First-principles data

r2SCAN gives monoclinic KTlIn2Cl4 (space group P2/m) (with the lattice vectors of RbTlIn2Cl4) (remark: without LO-TO splitting) a highest zone-center phonon of 145 cm⁻¹.
PBEsol predicts that Ti2AgAl3 (space group Cmmm) (-1.5% biaxial strain in the (010) plane) (remark: without LO-TO splitting) has a highest zone-center phonon of 360 cm⁻¹.
HSE06 predicts that rock salt cadmium monosulfide (space group Fm-3m) (+1% (110) biaxial strain) (remark: without LO-TO splitting) has a highest zone-center phonon of 128 cm⁻¹. As measured, CdS (F-43m) has a highest zone-centre phonon of 246 cm⁻¹ (film, 4.1 nm, 100 K, in situ resonant Raman).
LDA gives Rb2TeO4 (space group I-42m) (remark: without LO-TO splitting) a highest zone-center phonon of 787 cm⁻¹.
r2SCAN predicts that tetragonal K2MgGeSe4 (space group I-42m) (+2.4% (110) biaxial strain) (remark: without LO-TO splitting) has a highest zone-center phonon of 299 cm⁻¹.
rVV10 predicts that monoclinic BiAsSe2Te (space group P21/m) (under 3 GPa) (remark: without LO-TO splitting) has a highest zone-center phonon of 201 cm⁻¹.
HSE06 predicts that TiO (space group P-62m) (-2.4% biaxial strain in the (10-10) plane, other dimensions held) (remark: without LO-TO splitting) has a highest zone-center phonon of 646 cm⁻¹.
r2SCAN predicts that tetragonal NaMgBN2 (space group I-4m2) (-2.25% uniaxial strain parallel to [001]) (remark: without LO-TO splitting) has a highest zone-center phonon of 1719 cm⁻¹.